First-principles data

With PET-OMAD-S (machine-learned potential), we obtain for Sc3Al2InN6 in P-1, triclinic (P-1 atomic arrangement with 43% mixed pairs) a bulk modulus K of 198 GPa.

With CHGNet 0.3.0 (machine-learned potential), we obtain for WMo2 in Fmmm a cell volume per atom of 16.1 Å^3/atom.

With DFT-PBEsol, we obtain for CoTi in Pm-3m, cubic an average DOS within approximately ±0.2 eV of the Fermi level of 1.009 states/eV per atom, a near-E_F spin polarization of 22.28 % and a highest spin moment of any atom of 0.821 μ_B.

Calculations on wurtzite mercury(II) telluride in P6_3mc, hexagonal (ε_biax = +2.4% in the (11-20) plane) with Stillinger-Weber (force field) yield a cell volume per atom of 34.5 Å^3/atom. In the lab, unstrained HgTe (F-43m) shows a volume of 34.01 Å³/atom (diffraction).